{"formula": "manganese iron gallium arsenide MnFeGaAs", "sg": "P21", "case": "(001) surface plane, film thickness 4.7 Å", "xc": "GGA-PBEsol", "total magnetic moment per atom [μB per atom]": 1.21}
{"formula": "Cd3ZnS2Se2", "sg": "R3m", "case": "neutral Zn-on-Cd antisite (site 1 of 3), 32-atom cell, from the pure elements", "xc": "SevenNet-0 (machine-learned potential)", "formation enthalpy [eV]": -0.13}
{"formula": "orthorhombic Sb2Se3", "sg": "Pnma", "case": "As substituting for Se (3-fold site), 1 in 24", "xc": "PBE+D3(BJ)", "energy of substitution [eV]": 1.24}
{"formula": "InGa2As2Bi(11-20) surface", "sg": "P3m1", "case": "film thickness 6.4 Å", "xc": "GGA-PBEsol", "VBM depth below vacuum [eV]": 4.64}
{"formula": "LaSi2NbO8", "sg": "I-4m2", "xc": "HSE06@PBE", "calculated widest band gap in the vicinity of the Fermi level [eV]": 4.323, "calculated highest occupied to lowest unoccupied eigenvalue gap [eV]": 4.323}
{"formula": "WMoSe3Te", "sg": "P3m1", "case": "neutral Mo vacancy (next to 6 Se), 36-site supercell", "xc": "PBE+D3(BJ)", "mean outward relaxation of the nearest neighbours around the defect [Å]": 0.001, "largest host-atom relaxation distance [Å]": 0.048}
{"formula": "indium gallium phosphide InGaP2", "sg": "P3m1", "case": "Si substituting for In (site 1 of 2), substitution level 1/8", "xc": "GGA-PBE", "remark": "doubtful: it includes the strain energy of another functional's geometry", "energy of substitution [eV]": 0.77}
{"formula": "Sc2Ge2Te5", "sg": "P-3m1", "case": "neutral Te-on-Sc antisite defect, 36-site supercell", "xc": "HSE", "calculated highest occupied to lowest unoccupied eigenvalue gap [eV]": 0.000, "net spin magnetic moment per cell [μB]": 1, "largest single-site spin moment (m_max) [μB]": 0.241}
{"formula": "chalcopyrite ZnSnP2", "sg": "I-42d", "xc": "HSE06@PBE", "calculated band gap Eg [eV]": 1.67, "observed": "band gap 1.62 eV"}
{"formula": "TaSSe", "sg": "P63mc", "case": "nanosheet, 2L", "xc": "PBE+D3(BJ)", "average nearest-neighbor distance [Å]": 2.512, "vertical distance between the top and bottom atoms [Å]": 9.453, "average interlayer spacing [Å]": 6.205}
{"formula": "Sc2GaN3", "sg": "P-3m1", "case": "(10-10) surface, 8.2 Å film", "xc": "GGA-PBE", "average nearest-neighbor distance [Å]": 2.035, "extent of the slab's atomic coordinates along the surface normal [Å]": 7.132, "shortest nearest-neighbor distance [Å]": 1.913}
{"formula": "alpha-TiO", "sg": "C2/m", "xc": "r²SCAN", "density of states within about 0.2 eV of the Fermi energy [states/eV per atom]": 0.356}
{"formula": "Bi4Sb2Se9", "case": "sheet", "xc": "HSE", "calculated band gap Eg [eV]": 1.19}
{"formula": "MoIr3", "sg": "Pm-3m", "case": "neutral O interstitial, 32-atom cell", "xc": "GGA-PBEsol", "largest host-atom relaxation distance [Å]": 0.206}
{"formula": "copper gallium sulfide CuGaS2", "sg": "Pmn21", "xc": "PW91", "calculated band gap Eg [eV]": 0.00, "observed": "CuGaS2 (chalcopyrite, I-42d): band gap 2.43 eV"}
{"formula": "β-Si3N4", "sg": "P63/m", "case": "(0001) surface, 7.3 Å film", "xc": "PET-MAD-S 1.6+D3(BJ) (machine-learned potential)", "E_surf [J m⁻²]": 3.24, "observed": "Si3N4 (phase not stated): mean surface energy 1.8 J/m² (powder, clean, not oxidised)"}
{"formula": "tetradymite-type Sb2SeTe2", "case": "nanosheet, 2L", "xc": "PBE+D3(BJ)", "average nearest-neighbor distance [Å]": 2.984, "vertical distance between the top and bottom atoms [Å]": 16.87, "average interlayer spacing [Å]": 9.820}
{"formula": "La2Si2O7", "sg": "P21/m", "case": "N substituting for O (site 4 of 5), substitution level 1/28", "xc": "optB88-vdW", "calculated widest band gap in the vicinity of the Fermi level [eV]": 3.412, "calculated highest occupied to lowest unoccupied eigenvalue gap [eV]": 0.606}
{"formula": "Sr2Pb2ZrSnTi2O12", "sg": "I4mm", "xc": "WC", "remark": "doubtful", "CBM effective mass [m₀]": 0.72}
{"formula": "AlB2-type CrB2", "xc": "GGA-PBEsol", "density of states within about 0.4 eV of the Fermi energy [states/eV per atom]": 0.739, "spin polarization around the Fermi energy [%]": 44.23, "largest single-site spin moment (m_max) [μB]": 0.647, "intraband plasma frequency ωp (isotropic average) [eV]": 5.567, "Drude plasma frequency for light polarized in the basal plane [eV]": 5.185, "unscreened plasma frequency along c [eV]": 6.263, "observed": "ordered moment 0.5 μB (hexagonal C32 (AlB2-type), single crystal, for Cr, neutron scattering)"}
{"formula": "hexagonal Na3Sb", "sg": "P63/mmc", "case": "Mg substituting for Na (11-fold site), 1 in 18", "xc": "PW91", "energy of substitution [eV]": 1.06}
{"formula": "SnO", "sg": "Pmn21", "case": "sheet, 3 layers", "xc": "rev-vdW-DF2", "cleaving energy [J m⁻²]": 0.31}
{"formula": "NbP", "sg": "I41md", "case": "(110) surface, 4.7 Å film", "xc": "GGA-PBE", "electron work function [eV]": 4.61}
{"formula": "iron sulfide FeS", "sg": "Pnma", "case": "(001) surface plane, film thickness 8.4 Å", "xc": "GGA-PBE", "remark": "doubtful", "calculated band gap Eg [eV]": 0.00, "observed": "bulk FeS (hexagonal troilite, P-62c): band gap 0.04 eV"}
{"formula": "iron cobalt nickel boride FeCo2NiB4", "sg": "Amm2", "case": "neutral B vacancy (next to 2 B, 4 Co and 3 Ni), 24-atom cell, chemical potentials of the pure elements", "xc": "r²SCAN", "remark": "doubtful", "formation enthalpy [eV]": 0.92}
{"formula": "zirconium oxide ZrO2", "sg": "P42/nmc", "case": "Ta substituting for Zr, 12.5% Ta-doped", "xc": "GGA-PBE", "a [Å]": 3.621, "lattice parameter c [Å]": 5.246, "⟨d⟩ from the doped site to its 4 NNs [Å]": 2.000, "atomic volume change ΔΩ/Ω0 [%]": -0.724}
{"formula": "3C-SiC", "sg": "F-43m", "xc": "GGA-PBEsol", "mean atomic volume [Å3/atom]": 10.4, "observed": "volume 10.35 Å³/atom (diffraction)"}
{"formula": "Ti2N2O", "sg": "Cmc21", "case": "(010) surface, 9.1 Å film", "xc": "GGA-PBE", "EA [eV]": 2.77}
{"formula": "FeB-type TiB", "case": "neutral Ti vacancy, Ti-rich environment, 32 atoms per supercell", "xc": "GGA-PBE", "formation enthalpy [eV]": 5.02}
{"formula": "indium gallium nitride InGa3N4", "sg": "P63mc", "case": "neutral native N interstitial, 48-site supercell", "xc": "r²SCAN", "net spin magnetic moment per cell [μB]": 1, "largest single-site spin moment (m_max) [μB]": 0.248}
{"formula": "WMoO2S2", "sg": "P-6m2", "xc": "r2SCAN+SOC", "density of states within about 0.4 eV of the Fermi energy [states/eV per atom]": 0.129}
{"formula": "AuAgAl", "sg": "R3m", "xc": "GGA-PBE", "density of states within about 0.2 eV of the Fermi energy [states/eV per atom]": 0.253, "Fermi velocity averaged over the Fermi surface [10⁵ m/s]": 10.54}